DFT results

Within r2SCAN meta-GGA, sillenite Bi₁₂ZnO₂₀ is found to have a mean atomic volume of 15.6 Å³ per atom.
Within r2SCAN+rVV10, (CS2)(S12) in R-3m is found to have an E_form of 0.07 eV/atom.
Within r2SCAN+rVV10, Li₂PbZnS₄ (1 0 0) in I4̄, tetragonal is found to have an E_vac − E_VBM (semilocal DFT) of 5.96 eV and an electron affinity Eea calculated with a semilocal XC functional of 4.46 eV.
Within r2SCAN meta-GGA, LiNiAu6 in P4/mmm is found to have an E_form of -0.15 eV/atom.
Within r2SCAN+rVV10, Cd₁₄GeTe₁₆ in P4̄2m, tetragonal is found to have a mean atomic volume of 34.5 Å³ per atom.
Rb₂Ge₂O₃ in I2₁3, cubic was studied in r2SCAN meta-GGA, where its mean atomic volume equals 20.3 Å³ per atom.
Within r2SCAN meta-GGA, Ni₄VO₈ in R3m, rhombohedral is found to have a mean atomic volume of 10.3 Å³ per atom.
H₃P₇O₉ (0 0 1) in P1̄, triclinic was studied in r2SCAN meta-GGA, where its surface energy γ equals 0.02 J/m².
NaPb₂NdTi₄O₁₂ in Pm, monoclinic was studied in r2SCAN meta-GGA, where its E_form equals -2.90 eV/atom.
CsRb₂Bi₂Nb₃O₁₂ (0001) in R3̄m, rhombohedral was studied in r2SCAN meta-GGA, where its ionization potential equals 4.19 eV.
Li₈MgNi (1 1 0) in P4mm, tetragonal was studied in r2SCAN meta-GGA, where its WF equals 3.23 eV.
Within r2SCAN meta-GGA, β-mercury(II) chromate is found to have a density of 5.84 g/cm^3 and a cohesive energy per atom of 3.87 eV/atom. Experiment gives HgCrO4 (monoclinic) a density of 6.06 g/cm³ (298 K).
Os₂ZrSi (1 1 0) in Fm3̄m, cubic was studied in r2SCAN meta-GGA, where its WF equals 4.25 eV.
HoNi₅Si₃ in Pnma, orthorhombic was studied in r2SCAN meta-GGA, where its mean atomic volume equals 12.7 Å³ per atom.
Within DFT (PBEsol), Ta3W12MoN24 in P-31m is found to have a shear modulus of elasticity of 193 GPa and a modulus of elasticity in tension of 468 GPa.
YP₃O₉ (yttrium polyphosphate) in C222₁, orthorhombic was studied in r2SCAN meta-GGA, where its shear modulus of elasticity equals 39 GPa and its modulus of elasticity in tension equals 101 GPa.
Within HSE06+D3, ZnSnSb2 in I-42d is found to have a calculated bandgap energy of 0.78 eV. Experimentally, ZnSnSb2 (I-42d) has a band gap of 0.4 eV.
Within r2SCAN meta-GGA, ε-tricobalt nitride is found to have a magnetic moment per atom of 0.00 μ_B/atom.
Within r2SCAN+rVV10, PbCr₂Sn₃O₈(PO₄)₄ in P1, triclinic is found to have a magnetic moment per atom of 0.00 μ_B/atom.
Within r2SCAN meta-GGA, Ca₅Si₂IF in I4/mcm, tetragonal (face: (0 0 1)) is found to have an area fraction of {001} facets in the Wulff shape of 34 %.
Within r2SCAN meta-GGA, Sc6Hf(CN2)2N6 in C2/m is found to have a mean atomic volume of 12.5 Å³ per atom.
Within r2SCAN+rVV10, LiGdHg₇Cd₇Te₈Se₈ in P1, triclinic is found to have a shear modulus of elasticity of 12 GPa and a modulus of elasticity in tension of 32 GPa.
Within r2SCAN meta-GGA, the point defect Hᵢ in chalcopyrite magnesium silicon diphosphide (remark: may include the filling of a band) is found to have a binding energy for single-H insertion of -1.75 eV.
Ba₆Ca₂Bi₃AsSe₂ in C2, monoclinic was studied in r2SCAN meta-GGA, where its bulk modulus B equals 24 GPa.
Within r2SCAN meta-GGA, Ti2ReNi2Ga in P-3m1 is found to have a bulk modulus B of 195 GPa.
Within r2SCAN meta-GGA, NiRh₃Al₅O in P4̄m2, tetragonal is found to have a density of 6.82 g/cm^3, an energy above the lowest-energy combination of other phases of 126 meV atom⁻¹, a cohesive energy per atom of 5.46 eV/atom and a D(EF) of 0.25 per eV per atom.
Within r2SCAN+rVV10, Sr₂MnO₃I in P4/nmm, tetragonal is found to have an exfoliation energy normalised by in-plane area of 17.2 meV/Å².
The point defect Hᵢ in LuNi₃Rh₃As₄ in P6̄m2, hexagonal was studied in r2SCAN meta-GGA, where its binding energy for single-H insertion equals -0.92 eV, its volume change on inserting one H atom equals 5.0 Å3 and its difference in total cell magnetic moment (with minus without one interstitial H atom) equals 0.00 μB.
SnI4 in Pa-3 was studied in HSE06+D3, where its mean atomic volume equals 42.4 Å³ per atom. When it is measured, the volume is 46.07 Å³/atom (diffraction).
Ti₃ReNiCu₃ in P4mm, tetragonal was studied in r2SCAN meta-GGA, where its transport spin polarisation Pt (negative for minority spin) equals 0.00 %, its smallest principal plasma frequency equals 2.67 eV, its max. eigenvalue of the ωp tensor equals 3.34 eV, its ρλ product equals 18.6 10⁻¹⁶ Ω m², its ρλ along the best axis equals 16.3 10⁻¹⁶ Ω m² and its product of bulk resistivity and mean free path along the least favourable axis equals 26.2 10⁻¹⁶ Ω m².
CaMgBi in I4/mmm, tetragonal was studied in r2SCAN+rVV10, where its elongation of the crystal's equilibrium form equals 1, its flatness of the Wulff polyhedron equals 1.34, its percentage of total facet area from the dominant form in the equilibrium morphology equals 33 %, its mean specific surface energy of the Wulff polyhedron equals 0.68 J/m², its E_form (5 nm NP) equals -0.568 eV/atom and its Wulff shape sphericity Ψ equals 0.90.
The point defect Hᵢ in La₆Zr₂₁C₂₆ in Fm3̄m, cubic was studied in r2SCAN meta-GGA, where its binding energy for single-H insertion equals 0.28 eV, its volume change on inserting one H atom equals 5.9 Å3 and its difference in total cell magnetic moment (with minus without one interstitial H atom) equals 0.00 μB.